CaPdF6 (No. 225), ε_biax = +3% in the (111) plane; r2SCAN+D3(BJ); volume per atom: 17.8 Å3/atom [measured: unstrained CaPdF6 (R-3): volume 14.18 Å³/atom (diffraction)]
ZnNi2AuN (No. 123); DFT-HSE06; volume per atom: 11.7 Å3/atom
LiBa2NS (No. 123); WC; volume per atom: 23.3 Å3/atom
LiYSe2 (R3m); DFT-r2SCAN; volume per atom: 24.3 Å3/atom
Ga3B2P3Sb2 (No. 160); DFT-HSE06; volume per atom: 19.6 Å3/atom
MgCd2SeTe2 (No. 8); DFT-PBEsol; volume per atom: 31.7 Å3/atom
MoN (P63/mmc), -0.5% uniaxial strain along [0001]; r2SCAN+D3(BJ); volume per atom: 9.9 Å3/atom [measured: unstrained MoN (P63mc): volume 10.01 Å³/atom (diffraction)]
YCr2GeSi (No. 107); PET-OMat-S (machine-learned potential) (remark: not the ground state); volume per atom: 16.5 Å3/atom
BaCa2Pb3S6 (No. 12); DFT-PBEsol; volume per atom: 25.7 Å3/atom
AgCu8 (No. 139); BEEF-vdW; volume per atom: 13.0 Å3/atom
AlGe2Sb (No. 122), ε_biax = +1.6% in the (001) plane; HISS; volume per atom: 26.5 Å3/atom
HfV3C2N2 (No. 47); DFT-r2SCAN; volume per atom: 9.8 Å3/atom